DFT results

We ran LDA on Ca2 Ga1 Nb1 O6 [I4/m] and found that its computed lowest direct bandgap is 3.850 eV.
We ran DD-r²SCANH on Be1 S2 Zn1 [I$\bar{4}$2d] and found that its computed lowest direct bandgap is 4.619 eV.
When Na2 P1 Se4 Tl1 [I$\bar{4}$2m] (at 6 GPa) is calculated with AK13, the computed lowest direct bandgap is 2.606 eV.
We ran GGA-PBEsol on wurtzite aluminum nitride [P6$_3$mc] (+1% axial strain in the [0001] direction) and found that its computed lowest direct bandgap is 4.103 eV. Experiment gives unstrained AlN (wurtzite, P63mc) a band gap of 6.2 eV (298 K).
We ran B1WC on ZnBeSi2As4 [I-4] and found that its computed lowest direct bandgap is 1.847 eV.
When Ag2SnSSe2 [Cmc21] is calculated with HSE, the computed lowest direct bandgap is 0.884 eV.
We ran r²SCAN0 on zircon-type scandium arsenate and found that its computed lowest direct bandgap is 7.133 eV.
When Cd2 Mg1 O3 [P$\bar{3}$m1] (+1.5% equibiaxial strain in (0001), other strain components zero) is calculated with PBEsol+D3(BJ), the computed lowest direct bandgap is 0.545 eV.
When Cd1 S3 Zn2 [I$\bar{4}$m2] (+1.5% equibiaxial strain in (001)) is calculated with WC, the computed lowest direct bandgap is 1.456 eV.
We ran HSE on beta-beryllium oxide (+2% equibiaxial strain in (110)) and found that its computed lowest direct bandgap is 8.692 eV. As measured, unstrained BeO (wurtzite, P63mc) has a band gap of 10.6 eV.
We ran GW (G₀W₀@r²SCAN) on lanthanum scandate [R3c] (lattice parameters set to YScO$_3$ values) and found that its computed lowest direct bandgap is 6.683 eV. Measurements on unstrained LaScO3 (Pnma) find a band gap of 6.0 eV (onset of optical conductivity).
When C1 Cs1 [P$\bar{6}$2m] is calculated with DD-PBE0, the computed lowest direct bandgap is 5.611 eV.